{"formula": "ZrNi2P2", "sg": "P-3m1", "xc": "r²SCAN", "resistivity times mean free path along worst axis [×10⁻¹⁶ Ω m²]": 15.1}
{"formula": "NiIn4", "sg": "Im-3m", "xc": "r²SCAN", "plasma frequency [eV]": 7.58, "rms Fermi velocity [×10⁵ m/s]": 10.3, "resistivity times mean free path [×10⁻¹⁶ Ω m²]": 9.10}
{"formula": "CoIr", "sg": "Pmma", "xc": "r²SCAN", "nearest neighbours (Co–Co) [Å]": 2.54, "nearest neighbours (Co–Ir) [Å]": 2.55}
{"formula": "HfIr", "sg": "Cmcm", "xc": "r²SCAN", "unscreened plasma energy of free electrons [eV]": 4.02, "least unscreened plasma energy over polarisations [eV]": 1.93, "lowest plasmon [eV]": 14.40, "sunlight absorbed by an opaque piece [%]": 45, "daylight through a 10 nm film [%]": 23, "width of hyperbolic range [eV]": 0.31}
{"formula": "BaScGa2", "sg": "P4/mmm", "xc": "r²SCAN", "mean Bader charge (Ba) [e]": 1.06, "mean Bader charge (Sc) [e]": 1.44, "mean Bader charge (Ga) [e]": -1.25}
{"formula": "Ca3Mn2O7", "sg": "I4/mmm", "xc": "r2SCAN + spin-orbit coupling", "magnetic anisotropy constant [MJ/m³]": 0.046, "magnetic anisotropy energy [meV per magnetic atom]": 0.019}
{"formula": "L12 LaSn3", "sg": "Pm-3m", "xc": "r²SCAN", "reflectance (450 nm) [%]": 67, "reflectance (550 nm) [%]": 71, "reflectance (633 nm) [%]": 70, "reflectance (650 nm) [%]": 70}
{"formula": "Mn2Co2NiPtGa2", "sg": "P-4m2", "xc": "r²SCAN", "unscreened plasma energy of free electrons [eV]": 5.29, "lowest plasmon [eV]": 15.08, "sunlight absorbed by an opaque piece [%]": 48, "daylight through a 10 nm film [%]": 24, "width of hyperbolic range [eV]": 0.00, "mean interband ε2 from 800 to 2500 nm": 10}
{"formula": "Ti2Ru5AlB2", "sg": "P4/mbm", "xc": "r²SCAN", "colour CIELAB (L*)": 78, "colour CIELAB (a*)": 0.00, "colour CIELAB (b*)": 0.00, "colour CIELAB (C*)": 0.00}
{"formula": "CsRb2V3F12", "sg": "P-1", "xc": "r2SCAN+U", "energy above hull [meV/atom]": 26, "density [g/cm³]": 3.66}
{"formula": "RbCuNb3Cl9", "sg": "P-1", "xc": "r²SCAN", "bulk modulus [GPa]": 25}
{"formula": "C6H4N8O3", "sg": "C2/c", "xc": "r2SCAN+rVV10", "volume [Å³ per atom]": 10.3, "lab value": "volume = 11.09 Å³/atom (293 K, diffraction)"}
{"formula": "CrNiPt2", "sg": "I4/mmm", "xc": "r²SCAN", "mean Bader basin volume (Cr) [Å³]": 9.4, "mean Bader basin volume (Ni) [Å³]": 10.6, "mean Bader basin volume (Pt) [Å³]": 17.4}
{"formula": "Sc6NiCu5", "sg": "Cmmm", "xc": "r²SCAN", "electrons per atom (filled shells, Sc 3d)": 2.0, "band centre from the Fermi level (filled shells, Sc 3d) [eV]": -1.95, "electrons per atom (filled shells, Ni 3d)": 8.9, "band centre from the Fermi level (filled shells, Ni 3d) [eV]": -2.03, "electrons per atom (filled shells, Cu 3d)": 9.7, "band centre from the Fermi level (filled shells, Cu 3d) [eV]": -3.39}
{"formula": "BaV6O11", "sg": "Cmcm", "xc": "r2SCAN+U", "elastic constant (C44) [GPa]": 97.9, "elastic constant (C55) [GPa]": 86.4, "elastic constant (C66) [GPa]": 52.5}
{"formula": "Ra2Cd(PO4)(P2O7)", "sg": "Imm2", "xc": "r2SCAN shifted to the HSE06 gap", "calculated onset above band gap [eV]": 0.03, "onset of direct absorption at 10 per μm [eV]": 2.00, "direct absorption at 589 nm [per μm]": 4.3, "efficiency of an ideal solar cell 0.5 μm thick by direct absorption [%]": 21.4}